Computed values

YSc3AlN5 in Cm, Si substituting for N (next to 4 Sc and 2 Y), 1 in 15
functional: r²SCAN
calculated largest eigenvalue gap in the neighborhood of the Fermi level: 0.459 eV
calculated ε(lowest unoccupied) − ε(highest occupied): 0.000 eV

GeSi<sub>5</sub> in P-3m1
functional: PBEsol
calculated largest eigenvalue gap in the neighborhood of the Fermi level: 0.453 eV
calculated ε(lowest unoccupied) − ε(highest occupied): 0.453 eV

HfSn<sub>3</sub>O<sub>8</sub> in C222, Sb<sub>Sn</sub> (site 2 of 2), site fraction 1/12
functional: PBEsol
calculated largest eigenvalue gap in the neighborhood of the Fermi level: 2.115 eV
calculated ε(lowest unoccupied) − ε(highest occupied): 0.000 eV

rhombohedral InGaAl2O6 in R3
functional: r2SCAN+rVV10
calculated largest eigenvalue gap in the neighborhood of the Fermi level: 3.765 eV
calculated ε(lowest unoccupied) − ε(highest occupied): 3.765 eV

SbP, sheet, under +4.5% of biaxial strain in its plane
functional: PBE
calculated largest eigenvalue gap in the neighborhood of the Fermi level: 0.270 eV
calculated ε(lowest unoccupied) − ε(highest occupied): 0.270 eV

chalcopyrite AgGaTe<sub>2</sub>, Cd<sub>Ga</sub>, site fraction 1/8
functional: PBEsol
calculated largest eigenvalue gap in the neighborhood of the Fermi level: 0.283 eV
calculated ε(lowest unoccupied) − ε(highest occupied): 0.000 eV
observed: undoped AgGaTe2 (chalcopyrite, I-42d): band gap = 1.32 eV (direct)

ordered Al<sub>0.75</sub>Ga<sub>0.25</sub>N in P3m1, Si<sub>Ga</sub> (site 1 of 2), with 25% silicon
functional: AM05
calculated largest eigenvalue gap in the neighborhood of the Fermi level: 2.017 eV
calculated ε(lowest unoccupied) − ε(highest occupied): 0.000 eV
observed: Al0.75Ga0.25N (alloy, wurtzite, P63mc): band gap = 5.25 eV (film, 300 K, deep-UV photoluminescence)

CuAlSSe in Cm, neutral Vac<sub>S</sub>, biaxial ε<sub>∥</sub> = -2.25%, (11-20) plane in the ordered lattice's basis, cell size 36 atoms
functional: r2SCAN0
calculated largest eigenvalue gap in the neighborhood of the Fermi level: 2.460 eV
calculated ε(lowest unoccupied) − ε(highest occupied): 2.460 eV

CsAsSe<sub>2</sub> in P2<sub>1</sub>/c, neutral Vac<sub>Se</sub> (site 4 of 4), 32-atom supercell
functional: PBE0@PBE
calculated largest eigenvalue gap in the neighborhood of the Fermi level: 2.296 eV
calculated ε(lowest unoccupied) − ε(highest occupied): 2.296 eV

Cd<sub>4</sub>Zn<sub>4</sub>Se<sub>3</sub>Te<sub>5</sub> in Pm
functional: PBE+D3(BJ)
calculated largest eigenvalue gap in the neighborhood of the Fermi level: 0.613 eV
calculated ε(lowest unoccupied) − ε(highest occupied): 0.613 eV

WSeS in P-6m2, Te<sub>S</sub>, site fraction 1/8
functional: HSE06@PBE
calculated largest eigenvalue gap in the neighborhood of the Fermi level: 1.243 eV
calculated ε(lowest unoccupied) − ε(highest occupied): 1.243 eV
observed: WSeS (P3m1): optical gap = 1.89 eV (film, 1 layer, 4 K, reflectance contrast and photoluminescence)

WMoS3Se in P3m1
functional: PBE+D3(BJ)
calculated largest eigenvalue gap in the neighborhood of the Fermi level: 0.725 eV
calculated ε(lowest unoccupied) − ε(highest occupied): 0.725 eV